* tetragonal K2Ca2BiAs [P4mm, no. 99], -0.75% biaxial strain in the (001) plane: DFT-r2SCAN lattice parameter along the a axis 5.202 Å, unit-cell parameter c 8.134 Å, calculated density 3.337 g/cm3, average nearest-neighbor distance 3.177 Å, smallest first-neighbour distance of bismuth 3.181 Å, longest center-to-vertex distance in the Bi coordination polyhedron 3.456 Å
* trigonal Cd3HgS2Te2 [P3m1, no. 156], +2% uniaxial strain along [0001]: DFT-r2SCAN lattice parameter along the a axis 4.371 Å, unit-cell parameter c 14.71 Å, calculated density 5.847 g/cm3, average nearest-neighbor distance 2.637 Å, smallest first-neighbour distance of cadmium 2.557 Å, longest center-to-vertex distance in the Cd coordination polyhedron 2.870 Å
* Nb2Cr3Mo [R-3m], +1% biaxial strain in the (0001) plane: DFT-r2SCAN lattice parameter along the a axis 5.010 Å, unit-cell parameter c 12.20 Å, calculated density 8.220 g/cm3, average nearest-neighbor distance 2.638 Å, smallest first-neighbour distance of niobium 2.922 Å, longest center-to-vertex distance in the Nb coordination polyhedron 3.081 Å
* Sc2TiIr3 [P2/m]: DFT-r2SCAN lattice parameter along the a axis 4.378 Å, unit cell dimension b 3.366 Å, unit-cell parameter c 6.887 Å, calculated density 12.33 g/cm3, average nearest-neighbor distance 2.716 Å, average distance d_avg from Ti to the 14 nearest atoms 2.918 Å
* trigonal HgSe [P3221, no. 154]: DFT-HSE06 lattice parameter along the a axis 4.534 Å, unit-cell parameter c 9.931 Å, calculated density 7.877 g/cm3 [measured: HgSe (sphalerite, F-43m): density 8.25 g/cm³]
* rhombohedral SnCd3SSe3 [R3m, no. 160], at 1 GPa: DFT-r2SCAN lattice parameter along the a axis 4.021 Å, unit-cell parameter c 39.37 Å, calculated density 6.552 g/cm3, average nearest-neighbor distance 2.818 Å, smallest first-neighbour distance of sulfur 2.755 Å, longest center-to-vertex distance in the S coordination polyhedron 2.773 Å
* rhombohedral Cd2Mg2SeTe3 [R3m, no. 160]: DFT-r2SCAN lattice parameter along the a axis 4.517 Å, unit-cell parameter c 44.35 Å, calculated density 4.673 g/cm3, average nearest-neighbor distance 2.749 Å
* D022 VNi3, +0.8% uniaxial strain along [001]: DFT-r2SCAN lattice parameter along the a axis 3.480 Å, unit-cell parameter c 7.187 Å, calculated density 8.661 g/cm3, average nearest-neighbor distance 2.461 Å, smallest first-neighbour distance of nickel 2.461 Å, longest center-to-vertex distance in the Ni coordination polyhedron 2.501 Å [measured: unstrained VNi3 (TiAl3 type (DO22), I4/mmm): a = 3.55 Å]
* tetragonal YBiO2I2 [P4mm, no. 99]: r2SCAN+D3(BJ) lattice parameter along the a axis 3.955 Å, unit-cell parameter c 9.258 Å, calculated density 6.694 g/cm3, average nearest-neighbor distance 2.636 Å
* monoclinic LiScPt [P21/m, no. 11]: DFT-r2SCAN lattice parameter along the a axis 4.239 Å, unit cell dimension b 5.157 Å, unit-cell parameter c 5.125 Å, calculated density 8.044 g/cm3, average nearest-neighbor distance 2.665 Å, average distance d_avg from Li to the 12 nearest atoms 2.868 Å
* tetragonal Cd2GeSiAs4 [I-4, no. 82], at 3 GPa: DFT-HSE06 lattice parameter along the a axis 5.877 Å, unit-cell parameter c 10.95 Å, calculated density 5.490 g/cm3, average nearest-neighbor distance 2.415 Å, smallest first-neighbour distance of cadmium 2.610 Å, longest center-to-vertex distance in the Cd coordination polyhedron 2.615 Å
* Na2CaGeCl6 [R3], at 2 GPa: DFT-r2SCAN lattice parameter along the a axis 6.789 Å, unit-cell parameter c 18.19 Å, calculated density 2.548 g/cm3, average nearest-neighbor distance 2.655 Å, smallest first-neighbour distance of germanium 2.632 Å, longest center-to-vertex distance in the Ge coordination polyhedron 2.674 Å
* hexagonal Y2O3 [P-3m1, no. 164], +2.4% biaxial strain in the (0001) plane: DFT-r2SCAN lattice parameter along the a axis 3.743 Å, unit-cell parameter c 5.690 Å, calculated density 5.431 g/cm3, average nearest-neighbor distance 2.305 Å, smallest first-neighbour distance of yttrium 2.235 Å, longest center-to-vertex distance in the Y coordination polyhedron 2.585 Å [measured: unstrained Y2O3 (bcc, Ia-3): density 5.03 g/cm³]
* rhombohedral CdHg3Se4 [R3m, no. 160], at 0.5 GPa: DFT-r2SCAN lattice parameter along the a axis 4.353 Å, unit-cell parameter c 42.56 Å, calculated density 7.349 g/cm3, average nearest-neighbor distance 2.661 Å, average distance from the Se site to its 4 nearest neighbors 2.664 Å
* La3NOS2 [C2/m]: DFT-r2SCAN lattice parameter along the a axis 15.87 Å, unit cell dimension b 4.091 Å, unit-cell parameter c 10.06 Å, calculated density 5.241 g/cm3, average nearest-neighbor distance 2.508 Å, cell angle beta (conventional cell) 97.64 °
* tetragonal Cu2ZnBr4 [P-42m, no. 111]: DFT-HSE06 lattice parameter along the a axis 5.762 Å, unit-cell parameter c 5.561 Å, calculated density 4.606 g/cm3, average nearest-neighbor distance 2.453 Å
* hexagonal Pt3Pd3Ge2Si [P-6, no. 174]: DFT-r2SCAN lattice parameter along the a axis 6.509 Å, unit-cell parameter c 3.701 Å, calculated density 13.18 g/cm3, average nearest-neighbor distance 2.481 Å
* monoclinic In3AlS6 [Cm, no. 8], at 4 GPa: HSE06+D3 lattice parameter along the a axis 6.468 Å, unit cell dimension b 3.701 Å, unit-cell parameter c 17.42 Å, calculated density 4.523 g/cm3, average nearest-neighbor distance 2.402 Å, smallest first-neighbour distance of sulfur 2.160 Å
* orthorhombic Br [Fmmm, no. 69], at 2 GPa: r2SCAN+D3(BJ) (remark: doubtful) lattice parameter along the a axis 3.849 Å
* rhombohedral Ni4Au [R-3m, no. 166], at 4 GPa: DFT-r2SCAN lattice parameter along the a axis 2.604 Å, unit-cell parameter c 30.71 Å, calculated density 11.93 g/cm3, average nearest-neighbor distance 2.456 Å, smallest first-neighbour distance of nickel 2.419 Å, longest center-to-vertex distance in the Ni coordination polyhedron 2.719 Å
* MgZn3Cl8 [C2]: DFT-PBEsol (remark: doubtful) lattice parameter along the a axis 8.031 Å, unit cell dimension b 9.981 Å, unit-cell parameter c 8.052 Å
* Ag2Pd3Zn [P4/mmm]: DFT-r2SCAN lattice parameter along the a axis 2.917 Å, unit-cell parameter c 10.82 Å, calculated density 10.83 g/cm3, average nearest-neighbor distance 2.694 Å
* triclinic CuSeO3 [P-1, no. 2], at 4 GPa: r2SCAN+D3(BJ) (remark: not the ground state) lattice parameter along the a axis 3.597 Å, unit cell dimension b 5.382 Å, unit-cell parameter c 6.706 Å, calculated density 5.165 g/cm3, average nearest-neighbor distance 1.754 Å, smallest first-neighbour distance of oxygen 1.674 Å
* monoclinic Ba2HgO2Br2 [C2/m, no. 12], +1.2% uniaxial strain along [001]: DFT-r2SCAN lattice parameter along the a axis 12.16 Å, unit cell dimension b 4.282 Å, unit-cell parameter c 8.491 Å, calculated density 5.913 g/cm3, average nearest-neighbor distance 2.580 Å, smallest first-neighbour distance of barium 2.587 Å
* monoclinic LuScIn4S8 [C2/m, no. 12], -3% biaxial strain in the (010) plane: DFT-r2SCAN lattice parameter along the a axis 13.15 Å, unit cell dimension b 8.032 Å, unit-cell parameter c 7.561 Å, calculated density 4.746 g/cm3, average nearest-neighbor distance 2.568 Å, smallest first-neighbour distance of sulfur 2.524 Å
* monoclinic KSeO2F [P21/m, no. 11], +1.6% uniaxial strain along [100]: DFT-HSE06 lattice parameter along the a axis 4.608 Å, unit cell dimension b 6.082 Å, unit-cell parameter c 7.370 Å, calculated density 2.871 g/cm3, average nearest-neighbor distance 1.928 Å, smallest first-neighbour distance of selenium 1.633 Å
* orthorhombic TaPd2 [Cmcm, no. 63], -0.8% biaxial strain in the (001) plane: DFT-PBEsol lattice parameter along the a axis 8.292 Å, unit cell dimension b 4.693 Å, unit-cell parameter c 4.743 Å, calculated density 14.17 g/cm3, average nearest-neighbor distance 2.709 Å, smallest first-neighbour distance of tantalum 2.709 Å
* monoclinic PbS [P21/m, no. 11], at 1.5 GPa: DFT-r2SCAN lattice parameter along the a axis 5.831 Å, unit cell dimension b 3.966 Å, unit-cell parameter c 9.881 Å, calculated density 6.957 g/cm3, average nearest-neighbor distance 2.719 Å, smallest first-neighbour distance of sulfur 2.690 Å [measured: PbS (cubic, Fm-3m) at ambient pressure: density 7.6 g/cm³ (298 K)]
* monoclinic NaBaBO3 [C2/m, no. 12]: DFT-r2SCAN lattice parameter along the a axis 9.570 Å, unit cell dimension b 5.561 Å, unit-cell parameter c 6.154 Å, calculated density 4.500 g/cm3, average nearest-neighbor distance 1.776 Å, cell angle beta (conventional cell) 99.02 ° [measured: a = 9.561, b = 5.561, c = 6.173 Å (diffraction, on the paper's own axes)]
* SrCa3S4 [P4/mmm]: DFT-r2SCAN lattice parameter along the a axis 4.100 Å, unit-cell parameter c 11.56 Å, calculated density 2.870 g/cm3, average nearest-neighbor distance 2.845 Å, smallest first-neighbour distance of calcium 2.815 Å, longest center-to-vertex distance in the Ca coordination polyhedron 2.943 Å
* tetragonal Zn2SiO4 [I-42m, no. 121]: DFT-r2SCAN lattice parameter along the a axis 4.736 Å, unit-cell parameter c 7.700 Å, calculated density 4.286 g/cm3, average nearest-neighbor distance 1.730 Å [measured: Zn2SiO4 (willemite, R-3): density 4 g/cm³ (specific gravity of mineral)]
* orthorhombic Ba2HfOS3 [Immm, no. 71]: DFT-r2SCAN lattice parameter along the a axis 4.142 Å, unit cell dimension b 5.037 Å, unit-cell parameter c 16.27 Å, calculated density 5.530 g/cm3, average nearest-neighbor distance 2.595 Å